Calculated properties

According to DFT (r2SCAN), Na8O3(O2) in Cmmm, #65 has a density of 2.44 g/cm³ and a cohesive energy of 3.02 eV/atom.
According to DFT (r2SCAN), Na3NiH5 in Cmcm, #63 has a volume of 10.7 Å³ per atom.
At the DFT (r2SCAN) level, Cd3Zn in P6_3/mmc, #194 shows an energy of formation of 0.06 eV per atom.
According to DFT (r2SCAN), a ZnAl2Rh2O7(10-12) slab in P6_3mc, #186 (remark: may be polar) has a surface energy of 2.35 J/m².
According to DFT (r2SCAN), an AlB2-type NbB2(11-22) slab has a work function of 4.29 eV. Experiment gives NbB2 (P6/mmm) a work function of 4.07 eV (298 K).
According to r²SCAN, harmonic, LaNiGe3 in I4mm has a lowest optical phonon at Γ (negative if imaginary) by r2SCAN of 102 cm⁻¹, a highest phonon at Γ without the LO shift by r2SCAN of 242 cm⁻¹, a lowest phonon among the waves that double the cell (negative if imaginary) by r2SCAN of 68 cm⁻¹, a most imaginary phonon (negative, or 0 if there is none) by r2SCAN of 0 cm⁻¹, a top of the phonon spectrum by r2SCAN of 251 cm⁻¹ and a mean phonon frequency by r2SCAN of 150 cm⁻¹.
According to HSE (33% exact exchange) defect energies in mass action, arsenic-doped ZnTe with a dopant concentration of 10^19.3 cm⁻³, grown at 1000 °C with anion share 0.2 and a hydrogen partial pressure of 10^0 bar has a log10 of the holes per cm³ of 19.29, a log10 of the solubility per cm³ of 19.83 and a supersaturation of -0.254 eV.
At the DFT (PBE) level, the (211) surface of YAg in Pm-3m shows a work function of 3.17 eV.
At the r²SCAN+rVV10 level, LaSBr in R-3m, #166 shows an energy of formation of -2.40 eV per atom.
According to r²SCAN+rVV10, Ni3AgGe in P-3 has a density of 9.70 g/cm³, an energy above competing phases of 38 meV/atom, a cohesive energy of 4.57 eV/atom and a states at Fermi level of 0.51 per eV per atom.
According to DFT (PBE), CaCu2 in Imma, #74 has a net moment of 0.00 μB per atom.
According to DFT (r2SCAN), Er2NiBi2 in P-4m2, #115 has an energy of formation of -0.84 eV per atom.
According to HSE (33% exact exchange) defect energies in mass action, Zn-doped (10^18.4 cm⁻³) GaAs alloyed with 43% AlAs and grown at 900 °C with an anion share of 0.55 has a log10 of the holes per cm³ of 18.11 and a supersaturation of -0.659 eV.
According to r²SCAN-D4, Zn ZIF with Cl at position 2 and N at 4 and 5 has a stiffness under even strain of 10.4 GPa and a largest sphere that fits of 10.6 Å.
According to r²SCAN+U, at the excited state's structure, KCaP in Pnma, #62 has a depth of Eu²⁺'s 5d level below the conduction band of 0.24 eV.
At the DFT (r2SCAN) level, wurtzite-stannite Cu2HgGeS4 in Pmn2_1, #31 shows a calculated band gap of 0.36 eV. In the lab, Cu2HgGeS4 (Pmn21) shows a band gap of 1.6 eV (high-temperature orthorhombic).
According to DFT (r2SCAN), a CaIrSi3(112) slab in I4mm, #107 has a surface energy of 1.25 J/m².
At the DFT (PBE) level, an Y2Ru(100) slab in I4/mcm, #140 shows a work function of 2.42 eV.
At the LDA against the same mixture level, SrYS2 in R-3m (compare: mixture) shows an energy in LDA above the mixture of its competing phases of 14 meV per atom.
At the DFT (LDA) level, Ba2ScInO5 in Ima2, #46 shows a density of 6.05 g/cm³.
At the DFT (PBE) level, L21 YCu2In shows a density of 7.46 g/cm³, an energy above competing phases of 28 meV/atom, a cohesive energy of 3.72 eV/atom and a states at Fermi level of 0.37 per eV per atom.
According to DFT (r2SCAN), HgSO4 in Pmn2_1, #31 has a net moment of 0.00 μB per atom.
At the DFT (PBEsol) level, full-Heusler YPd2Bi shows a density of 10.64 g/cm³ and a states at Fermi level of 0.31 per eV per atom.
According to DFT (r2SCAN), GaRhF6 in R-3, #148 has a density of 5.13 g/cm³, an energy above competing phases of 25 meV/atom and a cohesive energy of 4.03 eV/atom.
At the PBEsol level, Al2O3: α-Al2O3 with 1 C, 2 O and 2 H added, and 1 Al removed, in charge state −1, structure e7ac86 shows an energy from the start of -2.80 eV.
According to DFT (r2SCAN), Sc3Cu4Si4 in Immm has a net moment of 0.00 μB per atom.
At the DFT (r2SCAN) level, UNiGa5 in P4/mmm, #123 shows a calculated band gap of 0.00 eV. When it is measured, the band gap is 0 eV (a metal, no gap).
At the DFT (r2SCAN) level, a Li2Cu3Ge(0001) slab in R-3m, #166 (a different cut) shows a surface energy of 0.98 J/m².
According to r²SCAN, GaSe with 10^18.5 zinc dopant atoms per cubic centimetre, synthesized at 900 °C with the anion share set to 0.7 has a log10 of the holes per cm³ of 17.67, an acceptor level of 0.149 eV, a log10 of the solubility per cm³ of 18.84 and a supersaturation of -0.133 eV.
At the DFT (r2SCAN) level, NpSe2 in P4/nmm shows a density of 9.03 g/cm³, an energy above competing phases of 23 meV/atom, a cohesive energy of 4.80 eV/atom and a states at Fermi level of 0.23 per eV per atom.
At the DFT (PBE) level, Cs2Ni3Se4 in Fmmm, #69 shows a volume of 28.5 Å³ per atom.
According to r²SCAN+rVV10, Zr12P13Se11 in Pmm2, #25 has a bulk modulus of 101 GPa.